With r2SCAN meta-GGA, we obtain for ZnCd2WN4 [Pc] (+1.5% biaxial strain in the (001) plane) an electron effective mass of 0.74 electron masses. With r²SCAN+D3(BJ), we obtain for BiTeCl [P63mc] (+1.5% uniaxial strain along [0001], other dimensions held) an electron effective mass of 0.22 electron masses. In experiments on BiTeCl (P63mc), the electron mass is 0.191 m_e (doped, in the basal plane, Shubnikov-de Haas oscillations). Calculations on Ga2PAs [P-4m2] with DFT (PBEsol) yield an electron effective mass of 0.07 electron masses. Calculations on Na2Zn2O3 [P43212] with GLLB-SC yield an electron effective mass of 0.36 electron masses.